Computed values

Co8 Mn3 Si5 in Pm3̄m / phonons alone in PBEsol, with the spins held in order, at 300 K / phonon-limited mean free path of electrons at 300 K 12.9 nm / phonon-limited resistivity at 300 K 16.73 μΩ cm
Cl1 F2 Nd1 in R3̄m / Boltzmann equation in r2SCAN+rVV10 / share of the lattice thermal conductivity that is tunnelling between modes at 300 K by the Boltzmann equation in r2SCAN 15.37 % / ratio of the best direction's lattice thermal conductivity to the worst's at 300 K by the Boltzmann equation in r2SCAN 2.43 / lattice thermal conductivity in r2SCAN with dispersion forces at 300 K in the worst direction 1.13 W/(m K) / mean width of the phonons, as a share of their frequency, in r2SCAN with dispersion forces at 300 K 7.4 % / mean lattice thermal conductivity at 300 K by the Boltzmann equation in r2SCAN 2.20 W/(m K)
Cu2 Rb2 S4 Ti1 in P4₂/mcm / HSE06 / calculated band gap 2.62 eV [experiment: band gap = 2.19 eV (optical absorption)]
Hg1 S2 Tl2 in P1̄ / HSE06 / calculated least direct gap 1.55 eV
As2 Ir1 Si4 in Cm / r²SCAN / energy of formation -0.18 eV per atom
Al3 B4 W4 in Immm / r2SCAN+rVV10 / bulk modulus 261 GPa
MgTi4S7 in P-3m1 / r2SCAN+rVV10 / spin polarisation of the current, negative for the minority spin 0.00 % / root-mean-square Fermi velocity 2.18 10⁵ m/s / lowest plasma frequency of any direction 0.01 eV / resistivity times mean free path 44.7 10⁻¹⁶ Ω m² / resistivity times mean free path, along the best axis 29.8 10⁻¹⁶ Ω m² / plasma frequency along a 1.95 eV
Fe1 Ga3 N4 in Pmm2 / r²SCAN / calculated band gap 1.85 eV
KMg2BiSe in Cmcm / r2SCAN+rVV10 / net moment 0.00 μB per atom
Ag2 Br6 Cd3 I12 Mg5 in P321 / r2SCAN+rVV10 / density 5.06 g/cm³ / cohesive energy 2.65 eV/atom
Al1 Si1 Tc1 in P4/nmm / HSE06 / complexity factor of the electrons in HSE06 5.7 / electron mass in HSE06, in the lightest direction 0.44 mₑ / electron mass in HSE06, in the heaviest direction 0.83 mₑ / least vertical distance from the electrons' band to the next, near its edge, in HSE06 1.45 eV / assured complexity factor of the electrons in HSE06 4.4 / assured density-of-states mass of the electrons in HSE06 1.70 mₑ
Br1 Dy1 I3 In1 in P2₁/c / HSE06 (remark: 4f levels left out) / calculated least direct gap 3.16 eV / calculated band gap with spin-orbit coupling 2.94 eV
IrO3 in R-3c / r²SCAN / energy of formation -0.61 eV per atom
F1 N1 O1 in P2₁2₁2₁ / HSE06+D3 / calculated least direct gap 5.50 eV / density 1.65 g/cm³ / energy above competing phases 4 meV/atom [experiment: F1 N1 O1 (solid): density = 1.719 g/cm³]
Ge3 In3 Na2 in P6₃cm / r²SCAN / volume 24.3 Å³ per atom
Ag1 Hg1 In1 Se3 in C222₁ / r2SCAN+rVV10 / energy of formation -0.41 eV per atom
baddeleyite-type ScOF / r²SCAN / bulk modulus 156 GPa
Ge4 Y1 in Cmmm / r²SCAN / net moment 0.00 μB per atom
CuZn2AlSe4 in I-42m, carriers: electrons / full matrix elements in PBEsol, on HSE06's bands / electron mobility from full matrix elements 860 cm²/(V s)
Li2BaMo2O8 in C2/c, temperature: 300 / HSE06 / lattice thermal conductivity in its best direction at 300 K by the Boltzmann equation in HSE06 2.14 W/(m K) / mean lattice thermal conductivity with one isotope of each element at 300 K by the Boltzmann equation in HSE06 1.74 W/(m K) / share of the heat-carrying phonons' scattering that is by four-phonon collisions at 300 K by the Boltzmann equation in HSE06 11.8 % / free path beyond which half of the heat is carried at 300 K by the Boltzmann equation in HSE06 26.7 nm / lattice thermal conductivity along a at 300 K by the Boltzmann equation in HSE06 1.54 W/(m K) / lattice thermal conductivity along b at 300 K by the Boltzmann equation in HSE06 1.59 W/(m K)
2H-WTe₂ / r2SCAN+D4 / energy of formation -0.09 eV per atom [experiment: WTe2 (Pmn21): formation enthalpy = -38 kJ/mol, or -0.131 eV/atom (single crystal, 298.15 K, fluorine combustion calorimetry)]
Nb1 Ru2 Ti1 in Fm3̄m, spin-orbit: if heavy / r2SCAN with the coupling to phonons / Sommerfeld coefficient γ in r2SCAN, with any correction for spin-orbit coupling 19.07 mJ/(mol K²)
Ga3 N3 O1 Zn1 in P3m1 / HSE06 / calculated least direct gap 2.67 eV / calculated band gap with spin-orbit coupling 2.66 eV
Ge1 Sn2 Te3 in P3m1 / r2SCAN+rVV10 / net moment 0.00 μB per atom